First-principles data

We ran r2SCAN0 on wurtzite InP (-1.5% (10-10) biaxial strain) and found that its computed band gap is 2.42 eV. In the lab, InP (P63mc) shows a band gap of 1.42 eV (nanostructure, 300 K, photoluminescence).

When ordered Ga0.5Al0.5N (Cm, monoclinic) (+1.5% uniaxial deformation along [100]) is calculated with HSE06, the computed band gap is 4.19 eV.

When ZnHgSe2 (Cm) is calculated with TPSSh, the computed band gap is 0.71 eV.

We ran PBEsol on MgLuNi2P2 (P-3m1, trigonal) and found that its computed band gap is 0.00 eV.